Simulation summary

At the r²SCAN level, Ag2AuSn (space group Cmcm) shows a volume per atom of 19.5 Å³/atom. According to r²SCAN, Ta$_{4}$Ru (space group C2/m, monoclinic) has a volume per atom of 16.9 Å³/atom. At the GGA-PBEsol level, Zr$_{3}$Sn (space group Pm$\bar{3}$m, cubic) shows a volume per atom of 21.5 Å³/atom. In the lab, Zr3Sn (Pm-3n) shows a volume of 22.31 Å³/atom (diffraction). At the GGA-PBEsol level, FeOsAl$_{4}$ (space group Pmc2$_{1}$, orthorhombic) shows a volume per atom of 13.3 Å³/atom. At the MACE-MPA-0 (machine-learned potential) level, Mn$_{3}$Fe$_{2}$Ge$_{3}$ (space group P6$_{3}$/mcm, hexagonal) shows a volume per atom of 13.4 Å³/atom. According to GGA-PBEsol, YVGe (space group P4/nmm) has a volume per atom of 18.9 Å³/atom. At the HSE06+D3 level, TlInCl$_{6}$ (space group C2, monoclinic) shows a volume per atom of 28.6 Å³/atom. According to GGA-PBEsol, MgZrSb$_{2}$ (space group P$\bar{3}$m1, trigonal) has a volume per atom of 24.8 Å³/atom. At the HSE12s level, FePt$_{2}$Ni (space group C2/m, monoclinic) (remark: doubtful: the cell isn't fully relaxed) shows a volume per atom of 14.4 Å³/atom. At the DFT-LDA level, ordered Mg$_{0.5}$Cd$_{0.5}$Te (space group C2/m, monoclinic) shows a volume per atom of 26.0 Å³/atom. According to rev-vdW-DF2, 4H-plumbous iodide has a volume per atom of 42.5 Å³/atom. Experimentally, it has a volume of 41.84 Å³/atom (diffraction). At the DFT-LDA level, LiCdInSe$_{3}$ (space group P1, triclinic) shows a volume per atom of 25.7 Å³/atom. According to HISS, V6AlSn (space group Pm-3) has a volume per atom of 13.9 Å³/atom. According to GGA-PBEsol, Ba$_{8}$Mg (space group I4/mmm, tetragonal) has a volume per atom of 53.6 Å³/atom. According to r2SCAN+D4, Ga2Si2O7 (space group C2/m) has a volume per atom of 10.3 Å³/atom. At the r²SCAN level, ordered Mg$_{0.2}$Cd$_{0.4}$Hg$_{0.4}$Te (space group R3m, rhombohedral) shows a volume per atom of 35.1 Å³/atom.